DFT results

We ran optB88-vdW on Ba2PbF6 (Immm) and found that its calculated E_gap is 4.92 eV.
We ran HSE06 on YNa2AsO4 (P2/m) and found that its calculated lowest direct bandgap is 2.922 eV, its m_h* (harmonic average over directions) is 0.960 m_0, its isotropic shear modulus μ (Hill approximation) is 57.73 GPa, its Young's modulus (Voigt–Reuss–Hill average) is 144.4 GPa, its ν_VRH is 0.251 and its polycrystalline longitudinal elastic wave velocity v_l is 6.286 km s⁻¹.
When BiYO2S (P3m1) (in the LaBiO2S lattice) is calculated with r2SCAN, the lowest Γ-point phonon frequency excluding acoustic modes (imaginary reported as negative) is 75.47 cm-1.
We ran DD-r2SCANH on beta-GaAlO3 and found that its calculated E_gap is 6.79 eV. In the lab, GaAlO3 (alloy, R-3c) shows a band gap of 6.45 eV (film, XPS energy-loss onset).